Within DFT (PBE), InI (001) [Cmcm, No. 63] (7.0 Å film) is found to have an ionization energy of 5.26 eV.
In experiments on SnO (P4/nmm), the ionisation energy is 4.65 eV (film, p-type, measured in air, photoelectron spectroscopy in air). A free-standing 2D crystal of tetragonal SnO (2 layers) was studied in PBE+D3(BJ), where its ionization energy equals 4.52 eV.
Cd2MgSeTe2 (010) [Cm, No. 8] (6.7 Å film) was studied in LAK, where its ionization energy equals 5.80 eV.
Within DFT-LDA, a free-standing 2D crystal of Bi2MnTe4 is found to have an ionization energy of 5.01 eV.
ordered In0.5Ga0.5Sb (11-20) [P3m1, No. 156] (4.5 Å film) was studied in HSE06 hybrid DFT, where its ionization energy equals 5.44 eV.
Within r2SCAN meta-GGA, Mg2BaP2 (11-20) [P-3m1, No. 164] (13.2 Å film) is found to have an ionization energy of 4.21 eV.
Al3BP4 (010) [Cm, No. 8] (9.3 Å film) was studied in PBE0@PBE, where its ionization energy equals 6.27 eV.
Within DFT (PBE), a neutral W vacancy defect in a sheet of WSSe (36-atom cell) (remark: doubtful) is found to have an ionization energy of 4.93 eV.
RbBSe3 (010) [P21/c, No. 14] (18.4 Å film) was studied in revPBE+D3(BJ), where its ionization energy equals 3.63 eV.
A substitutional As impurity at the P site (site 3 of 3) in a sheet of SiP (1 in 18) was studied in SCAN (remark: doubtful), where its ionization energy equals 6.06 eV.
Within r2SCAN+rVV10, Al2CO (11-20) [P-6m2, No. 187] (5.2 Å film) is found to have an ionization energy of 5.02 eV.
Within HSE06@PBE, the (100) surface of InAl2As3 [I-4m2] (6.2 Å film) is found to have an ionization energy of 5.49 eV.
Mg2PCl (11-20) [P-6m2, No. 187] (11.2 Å film) was studied in DFT (PBEsol), where its ionization energy equals 4.95 eV.
Within PBE+D3(BJ), a sheet of Al2SeS [R3m] (4 layers) (remark: doubtful) is found to have an ionization energy of 5.45 eV.
Within DFT (PBEsol), zinc-blende AlP (110) (15.5 Å film) is found to have an ionization energy of 5.72 eV.
Within HSE06 hybrid DFT, a free-standing 2D crystal of TiHf2S6 [C2/m, No. 12] (2 layers) is found to have an ionization energy of 6.70 eV.
The (001) surface of MgTa2O6 [P42/mnm] (9.2 Å film) was studied in PBE0@PBE, where its ionization energy equals 9.25 eV.
Within DFT (PBE), antifluorite Li2S (110) [Fm-3m, No. 225] (8.1 Å film) is found to have an ionization energy of 5.37 eV.
InTlS2-II (11-20) (5.8 Å film) was studied in DFT (PBEsol), where its ionization energy equals 4.84 eV.
Within optB88-vdW, a sheet of SnSb2Te4 [R-3m] (1 layer) is found to have an ionization energy of 5.23 eV.
Measurements on TiO2 (P42/mnm) find an ionisation energy of 7.57 eV (single crystal, (001) face, UPS work function plus XPS valence-band edge). TiO2 (001) [Pnma, No. 62] (18.1 Å film) was studied in rSCAN, where its ionization energy equals 6.98 eV.
TaScO4 (100) [I-4m2, No. 119] (5.9 Å film) was studied in DFT-LDA, where its ionization energy equals 6.63 eV.
The (11-20) surface of Ga2PAs [P3m1] (7.8 Å film) was studied in HSE06@PBE, where its ionization energy equals 5.72 eV.
A free-standing 2D crystal of ordered InTe0.5Se0.25S0.25 [Cm, No. 8] (2 layers) was studied in HSE06@PBE (remark: doubtful), where its ionization energy equals 5.36 eV.
The (11-20) surface of SrCdF4 [R-3m] (5.9 Å film) was studied in HSE06@PBE, where its ionization energy equals 8.18 eV.
Within DFT (PBE), a free-standing 2D crystal of ordered W0.5Mo0.5O2 [Cm, No. 8] (1 layer) is found to have an ionization energy of 6.56 eV.
In the lab, In2O3 (Ia-3) shows an ionisation energy of 8.15 eV. Within HSE06@PBE, In2O3 (001) [C2/c, No. 15] (10.6 Å film) is found to have an ionization energy of 7.57 eV.
Within HSE06 hybrid DFT, a sheet of InGaSe2 [P3m1] (4 layers) (remark: doubtful) is found to have an ionization energy of 5.95 eV.
θ-Al2O3 (001) (16.5 Å film) was studied in DFT (PBE), where its ionization energy equals 6.55 eV.
Within rev-vdW-DF2, a free-standing 2D crystal of In2MgSe4 [R-3m, No. 166] (1 layer) is found to have an ionization energy of 5.49 eV.
A sheet of GeBiSbTe4 [P2/m] (1 layer) was studied in DFT-LDA, where its ionization energy equals 5.25 eV.
A free-standing 2D crystal of Bi2Sb4Se3Te6 [C2/m, No. 12] (1 layer) was studied in PBE+D3(BJ), where its ionization energy equals 5.07 eV.